Computed values

DFT (r2SCAN) predicts that SrMn3Ge2 [P63/mmc] has a total magnetic moment per atom of 0.58 μ_B/atom.

r2SCAN+U+rVV10 gives MnC6O6N2H6S2F6 [P-1] a total magnetic moment per atom of 0.17 μ_B/atom.

r2SCAN+U predicts that nickel selenite [Pnma] has a total magnetic moment per atom of 0.00 μ_B/atom.

DFT (r2SCAN) predicts that Ba2Sr8Mg intermetallic [P4/mmm] has a total magnetic moment per atom of 0.00 μ_B/atom.

r2SCAN+U predicts that Co3(P2O7)2 [P21/c] has a total magnetic moment per atom of 0.00 μ_B/atom.

DFT (r2SCAN) predicts that Mn2Rh3Sb (manganese rhodium antimonide) [P-3m1] has a total magnetic moment per atom of 1.67 μ_B/atom.

r2SCAN+U predicts that In2CrF4 (indium chromium fluoride) [I4/mmm] has a total magnetic moment per atom of 0.55 μ_B/atom.

DFT (r2SCAN) predicts that V3PdN (vanadium palladium nitride) [Pm-3m] has a total magnetic moment per atom of 0.00 μ_B/atom.

DFT (r2SCAN) predicts that Co5ZnGa4 intermetallic [P4/mmm] has a total magnetic moment per atom of 0.00 μ_B/atom.

DFT (r2SCAN) gives LiCu2O2 (lithium copper oxide) [Pnma] a total magnetic moment per atom of 0.00 μ_B/atom.

r2SCAN+U+rVV10 gives TlFe2PdBr8 (thallium iron palladium bromide) [Cm] a total magnetic moment per atom of 0.58 μ_B/atom.

DFT (r2SCAN) gives Li4AmAs2 (lithium americium arsenide) [R-3m] a total magnetic moment per atom of 1.00 μ_B/atom.

r2SCAN+rVV10 predicts that Rb2PuCl5 (rubidium plutonium chloride) [Pnma] has a total magnetic moment per atom of 0.62 μ_B/atom.

DFT (r2SCAN) predicts that Ti5CuZn4 intermetallic [Pmma] has a total magnetic moment per atom of 0.00 μ_B/atom.

DFT (r2SCAN) gives LiMnRuO6 (lithium manganese ruthenium oxide) [C2] a total magnetic moment per atom of 0.00 μ_B/atom.

DFT (r2SCAN) gives Y2Mg3Co2 intermetallic [Cmmm] a total magnetic moment per atom of 0.00 μ_B/atom.

DFT (r2SCAN) gives Ti5Rh6Sn intermetallic [Immm] a total magnetic moment per atom of 0.00 μ_B/atom.

DFT (r2SCAN) predicts that Y5Co2Bi [I4/mcm] has a total magnetic moment per atom of 0.00 μ_B/atom.

r2SCAN+rVV10 gives YZrBi [P4/nmm] a total magnetic moment per atom of 0.17 μ_B/atom.

DFT (r2SCAN) gives Sc2MnSn2 intermetallic [C2/m] a total magnetic moment per atom of 0.00 μ_B/atom.

DFT (r2SCAN) gives La4Ag2N (lanthanum silver nitride) [I4/mmm] a total magnetic moment per atom of 0.05 μ_B/atom.

DFT (r2SCAN) predicts that Sr4PdIn [C2/c] has a total magnetic moment per atom of 0.07 μ_B/atom.

r2SCAN+U+rVV10 predicts that CsCuMnBr6 (cesium copper manganese bromide) [P1] has a total magnetic moment per atom of 0.33 μ_B/atom.

DFT (r2SCAN) predicts that double perovskite NaBa2OsO6 has a total magnetic moment per atom of 0.10 μ_B/atom. When it is measured, the saturation moment per atom is 0.02 μB (magnetization).

DFT (r2SCAN) gives Nb2Mn intermetallic [I4/mmm] a total magnetic moment per atom of 0.00 μ_B/atom.

DFT (r2SCAN) predicts that LaMnGe3 (lanthanum manganese germanide) [I4mm] has a total magnetic moment per atom of 0.00 μ_B/atom.

DFT (r2SCAN) predicts that La4IrSi3 [Pmm2] has a total magnetic moment per atom of 0.14 μ_B/atom.

DFT (r2SCAN) gives Ni6AlGe [P4/mmm] a total magnetic moment per atom of 0.16 μ_B/atom.

r2SCAN+rVV10 predicts that KGdTeSe [R3m] has a total magnetic moment per atom of 0.00 μ_B/atom.

DFT (r2SCAN) predicts that TiFePdGa intermetallic [F-43m] has a total magnetic moment per atom of 0.00 μ_B/atom.

DFT (r2SCAN) predicts that Ti12CuIn3 [P4/mmm] has a total magnetic moment per atom of 0.16 μ_B/atom.

DFT (r2SCAN) gives NiRh4Pd [P4/mmm] a total magnetic moment per atom of 0.56 μ_B/atom.